Simulation summary

Calculations on BaSi2 (P4332) (+2.4% biaxial strain in the (001) plane) with HSE06 yield a calculated smallest direct gap of 0.358 eV, an energy relative to the unstrained cell of 8.917 meV/atom and a mean in-plane stress, positive in tension of 2.336 GPa. When BaSi2 (Pnma) is measured, the smallest direct gap is 1.39 eV (film, 500 nm, 295 K, direct absorption edge from photocurrent spectrum).
With AM05, we obtain for Sb$_{4}$TeSe$_{5}$ (Cm) a calculated smallest direct gap of 0.244 eV.
Calculations on HgMgSe$_{2}$ (I$\bar{4}$2d) (+2% [001] uniaxial strain) with DD-r²SCANH yield a calculated smallest direct gap of 1.991 eV.
Calculations on AlGa$_{3}$B$_{3}$N$_{7}$ (R3m) (P = 12 GPa) with TASK yield a calculated smallest direct gap of 4.604 eV.